Compound  Symmetry  System  Theory  Remark  Result  measured
AlVO$_{3}$  Pnma  -  DFT-r2SCAN  doubtful: it includes the strain energy of another functional's geometry  formation energy per atom -2.9 eV/atom  -
CuRh$_{2}$  I4/mcm  +1% isotropic strain within the (100) plane  DFT (LDA)  -  magnetic moment 0.4 Bohr magnetons per atom  -
MgZnO2  Cm  -  SevenNet-l3i5 (machine-learned potential)  -  Voigt–Reuss–Hill shear modulus 41.64 GPa; Young's modulus E in the Hill approximation 111.9 GPa; Poisson's ratio (Voigt–Reuss–Hill average) 0.344; longitudinal wave velocity of the polycrystalline aggregate 6.535 km/s; aggregate shear-wave velocity V$_{S}$ 3.187 km/s; θ$_{D}$^el 461.5 K  -
Rb$_{2}$FCl  Pma2  -  HSE06@PBE  -  theoretical energy band gap 6.2 eV  -
NbTaLi$_{2}$O$_{6}$  R3  uniaxial [0001] strain of +2.4%  DFT-PBEsol  -  mean transverse normal strain -0.652 %  -
InAuSe$_{2}$  P$\bar{4}$m2  -  DFT-PBEsol  -  mean atomic volume 27 Å³ per atom  -
wurtzite BAs  -  -  DFT-PBE  -  mean atomic volume 14 Å³ per atom  BAs (F-43m): volume = 13.63 Å³/atom (diffraction)
GeSiO$_{4}$  Cmmm  +2% biaxial (001) strain at constant perpendicular cell length  DFT (LDA)  -  hole conductivity effective mass (directional harmonic mean) 1.293 mₑ; strain energy per atom 11.39 meV atom⁻¹; average in-plane stress (tensile positive) 10.08 GPa  -